DFT results

[r2SCAN] Lu2Os3Be (space group P63/mmc): formation energy from the elements = -0.3 eV atom⁻¹
[r2SCAN+rVV10] monoclinic BiTeI (space group C2/m): formation energy from the elements = -0.4 eV atom⁻¹; vs measured: BiTeI (P3m1): formation enthalpy = -82.58 kJ/mol, or -0.2853 eV/atom (298 K, EMF data of Aliev and Babanly 2008)
[r2SCAN] triclinic Pr₆O₈(O₂) (space group P1): formation energy from the elements = -3.3 eV atom⁻¹
[PBE] NiFeP2S2 (space group P21): formation energy from the elements = -0.5 eV atom⁻¹
[r2SCAN] tetragonal BaMg₂Ga₂N₄ (space group P4/m): formation energy from the elements = -0.8 eV atom⁻¹
[r2SCAN+rVV10] Tl3Cl5 (space group P-42m): formation energy from the elements = -1.0 eV atom⁻¹
[r2SCAN] monoclinic La₂Cd₉Bi₉ (space group Cm): formation energy from the elements = -0.2 eV atom⁻¹
[r2SCAN] Ba3MnN3 (space group P63/m): formation energy from the elements = -0.8 eV atom⁻¹